With DFT (PBEsol), we obtain for ordered YSc0.5In0.5N2 in P4/mmm a K0 of 177 GPa.
Calculations on HfPtAu2 in P4/mmm with HSE06 hybrid DFT yield a V/N of 17.8 Å³ per atom.
Calculations on CdSb2 in I4_122 (ε_biax = +1.5% in the (110) plane) with optB86b-vdW yield a near-Fermi-level density of states (DOS, window half-width ≈ 0.2 eV) of 0.160 states/eV per atom.
Calculations on Sn7Ge9 in P3m1 with DFT-LDA (remark: doubtful: it includes the strain energy of another functional's geometry) yield a ΔHf of 0.08 eV/atom.
Calculations on Na5CuSbAs in R3m with HSE06 hybrid DFT yield a crystal density of 3.143 g/cc, a ⟨dNN⟩ of 2.834 angstrom, an a-axis length of 5.170 angstrom, a lattice constant c of 25.69 angstrom and an average distance from the Na site to its first coordination shell of 3.551 angstrom.
Calculations on CuPt-ordered Ga0.5Al0.5As with r2SCAN meta-GGA yield an a-axis length of 4.012 angstrom, a lattice constant c of 19.65 angstrom, a crystal density of 4.485 g/cc and a ⟨dNN⟩ of 2.455 angstrom.
Calculations on ordered PdSnSe2.5S0.5 in Cm with HSE06 hybrid DFT yield a calculated bandgap of 1.56 eV.
With r²SCAN+rVV10, we obtain for YNi4Ge in Cmmm a V/N of 13.6 Å³ per atom.
Calculations on K2TeI6 in Fm-3m with AM05 yield a ΔHf of -0.97 eV/atom.
Calculations on Mg3HgS4 in P-43m (+1% biaxial strain in the (110) plane) with r2SCAN meta-GGA yield a total (electronic + ionic) dielectric constant of 8.7.
With MACE-MPA-0 (machine-learned potential), we obtain for TbOF in P4/nmm a V/N of 12.0 Å³ per atom.
Calculations on Ta2ZrN3 in P63/mmc with DFT (PBEsol) yield a calculated bandgap of 0.00 eV.
In experiments on CsBr3 (Pnma), the formation enthalpy is -432.6 kJ/mol (298.15 K, National Bureau of Standards evaluation of measurements). With DFT (PBEsol), we obtain for CsBr3 in R-3m a ΔHf of -1.14 eV/atom.
With r2SCAN meta-GGA, we obtain for Cd2ZnSeSTe in C2 a ΔHf of -0.71 eV/atom.
Calculations on GaBAsSb in Pmm2 with PET-OMAD-S (machine-learned potential) yield a ΔHf of 0.16 eV/atom.
With MACE-MPA-0 (machine-learned potential), we obtain for SrAgSn in P6_3/mmc a V/N of 28.8 Å³ per atom.
Calculations on CaCo2Ge2 in I4/mmm with DFT (PBEsol) yield a ρ0λ along c of 13.21 10⁻¹⁶ Ω m².
As measured, unstrained YInO3 (P63cm) has a volume of 13.86 Å³/atom (diffraction). Calculations on orthorhombic yttrium indium oxide (ε_biax = -1.5% in the (001) plane) with CHGNet 0.3.0+D3(BJ) (machine-learned potential) yield a V/N of 12.9 Å³ per atom.
With DFT (PBEsol), we obtain for MgHg2Se2Te in Imm2 an a-axis length of 4.409 angstrom, a b-axis lattice constant of 13.16 angstrom, a lattice constant c of 6.189 angstrom, a crystal density of 6.574 g/cc and a ⟨dNN⟩ of 2.636 angstrom.
Calculations on Hf2WN in Immm with r2SCAN meta-GGA (remark: without LO-TO splitting) yield a highest Γ-point phonon frequency of 726 cm^-1.
Calculations on ZrMo2SiC4 in P3m1 (ε_biax = +1% in the (10-10) plane) with HSE06 hybrid DFT yield a V/N of 12.8 Å³ per atom.
With PBE0, we obtain for Li2ZnCl2Br2 in Cmmm a calculated bandgap of 5.32 eV.
Calculations on BaGaAlSe4 in P4/nbm with rev-vdW-DF2 (remark: doubtful) yield a hole conductivity effective mass (directional harmonic mean) of 0.607 m0.
Calculations on K2CrOCl5 in Cm with r2SCAN meta-GGA (remark: doubtful) yield an effective mass of electrons of 8.32 m0.
With SevenNet-0 (machine-learned potential), we obtain for ZrSnO4 in I4_1/a a V/N of 11.9 Å³ per atom.
With HSE06 hybrid DFT, we obtain for In5AlN3As3 in P3m1 a ΔHf of 0.03 eV/atom.
With HSE12s, we obtain for V2Ag in Fmmm a near-Fermi-level density of states (DOS, window half-width ≈ 0.2 eV) of 0.511 states/eV per atom and an average band velocity magnitude at EF of 4.323 10⁵ m/s.
Calculations on AuGaTe2 in P1 with r²SCAN+D3(BJ) yield a ΔHf of -0.20 eV/atom.
Calculations on BaPtAuIn in R3m with DFT (PBEsol) (remark: without LO-TO splitting) yield a highest Γ-point phonon frequency of 171 cm^-1.
With HSE06 hybrid DFT, we obtain for Mo2Ru in I4/mmm a ΔHf of 0.22 eV/atom.
With MS-PBEl, we obtain for V8Pd in I4/mmm a V/N of 13.5 Å³ per atom.
Calculations on RbLi2ScAs2 in P-3m1 with DFT (PBEsol) (remark: doubtful) yield a mean electronic dielectric constant ε∞ of 12.56 and a long-wavelength index of refraction (isotropic average) of 3.544.